Simulation summary

Calculations on CeZr₂O₆ (Pca2₁, No. 29) with PBEsol yield a volume of 11.9 Å³/atom. With r2SCAN+rVV10, we obtain for Ba₂Sb₂HF (Pm, No. 6) a volume of 29.2 Å³/atom. When PbBi6Te10 (R-3m) is measured, the volume is 33.75 Å³/atom (diffraction). Calculations on PbBi6Te10 (R-3m) with HSE06+D3 yield a volume of 32.4 Å³/atom. Calculations on Sc2HfAs2Te (P63/mmc) with r²SCAN yield a volume of 21.6 Å³/atom. With r²SCAN, we obtain for NaBaBr₃ (Cmcm, No. 63) a volume of 32.2 Å³/atom. Calculations on MnFe2 (I4/mmm) with r²SCAN yield a volume of 12.2 Å³/atom. With r²SCAN, we obtain for CsHBr₄ (Cm, No. 8) a volume of 33.7 Å³/atom. In experiments on NaSn2F5 (P42/nbc), the volume is 17.40 Å³/atom (diffraction). With r2SCAN+rVV10, we obtain for NaSn2F5 (I4/mmm) a volume of 15.5 Å³/atom.